## Ba2ZrSnO6 (space group P4/mmm, no. 123)
SevenNet-l3i5 (machine-learned potential) results
ΔHf: -2.72 eV per atom

## Ru2CuAl6 (space group C2/c)
DFT-LDA results
N(E) within ~0.4 eV of EF: 0.474 states/eV per atom

## CuNbO3 (space group P21/c, no. 14), (001) in-plane biaxial strain of -2%
r2SCAN meta-GGA results
median of the optical transition energies: 3.875 eV
elastic strain energy: 7.534 meV/atom
mean in-plane normal stress in the tension-positive convention: -5.317 GPa

## TlSe-type InGaSe2 (space group I4/mcm), +0.8% uniaxial strain along [110]
DFT-LDA results
average volume per atom: 23.9 Å³ per atom

## C6H4BrNO3 (space group P21/c, no. 14), at 1 GPa
HSE06+D3 results
calculated direct band gap: 2.310 eV
mh* (harmonic average over directions): 1.357 mₑ

## CaScMn2Ge2 (space group P-3m1, no. 164)
r2SCAN meta-GGA results
ΔHf: -0.52 eV per atom

## USn3 (space group Pm-3m, no. 221)
r2SCAN meta-GGA results
remark: not the ground state; doubtful
K0: 61 GPa

## Cs3O4F (space group I4/mmm)
WC results
N(E) within ~0.2 eV of EF: 1.587 states/eV per atom

## ZrPt2Se6 (space group C2/m, no. 12)
r2SCAN meta-GGA results
electron effective mass: 0.62 mₑ

## HgZn3SSe3 (space group Cm, no. 8)
r2SCAN meta-GGA results
electron effective mass: 0.10 mₑ

## Fe7Co2 (space group P-3m1, no. 164), (0001) in-plane biaxial strain of +1.5%
HSE06 hybrid DFT results
calculated VBM–CBM gap: 0.00 eV

## CoIr4Fe3 (space group I4/mmm)
DFT (PBEsol) results
average volume per atom: 12.4 Å³ per atom

## CaI2 (space group Pnma)
CHGNet 0.3.0+D3(BJ) (machine-learned potential) results
Hill shear modulus: 4.03 GPa
Hill Young's modulus EH: 11.27 GPa
Poisson's ratio (Voigt–Reuss–Hill average): 0.396
longitudinal wave speed cL in a polycrystal: 2.407 km/s
polycrystalline shear wave velocity: 0.998 km/s
θD from elastic constants: 98.17 K

## CoAgAl5 (space group R3m, no. 160)
EAM (force field) results
remark: doubtful: it relaxed to a cell whose proportions differ from the given one's by over 8%
K0: 95 GPa

## Y2Sn3Si2 (space group C2/m)
r2SCAN+rVV10 results
average volume per atom: 23.1 Å³ per atom

## Y3MoO6 (space group R-3, no. 148)
TM results
remark: doubtful: a missing or small moment may come from starting with too little spin, or none
N(E) within ~0.4 eV of EF: 0.592 states/eV per atom

## tetragonal KMnF3 (space group I4/mcm, no. 140), uniaxially strained by +3% along [001], zero transverse strain
HSE06 hybrid DFT results
remark: not the ground state
calculated VBM–CBM gap: 3.83 eV

## InSc3N4 (space group R3m), +3.6% biaxial strain in the (0001) plane
DFT-LDA results
calculated VBM–CBM gap: 1.83 eV

## InGaSe3 (space group P63/mmc, no. 194)
r2SCAN meta-GGA results
ΔHf: -0.51 eV per atom

## ScBiO3 (space group Cc, no. 9), uniaxial [001] strain of +1.5%
B3PW91 results
calculated direct band gap: 4.375 eV

## bridgmanite (MgSiO3) (space group Pnma, no. 62)
SG4 results
K0: 244 GPa
observed: bulk modulus 245 GPa (orthorhombic perovskite, Brillouin spectroscopy)

## Na2WF6 (space group Immm, no. 71)
r2SCAN-L results
average volume per atom: 11.9 Å³ per atom

## C7H6N2 (space group P21, no. 4), at 0.5 GPa
rVV10 results
average volume per atom: 9.0 Å³ per atom
observed: C7H6N2 (P21) at ambient pressure: volume 9.55 Å³/atom (110 K, diffraction)

## OsTlI6 (space group R-3m, no. 166)
DFT-LDA results
remark: doubtful: it includes the strain energy of another functional's geometry
ΔHf: -0.52 eV per atom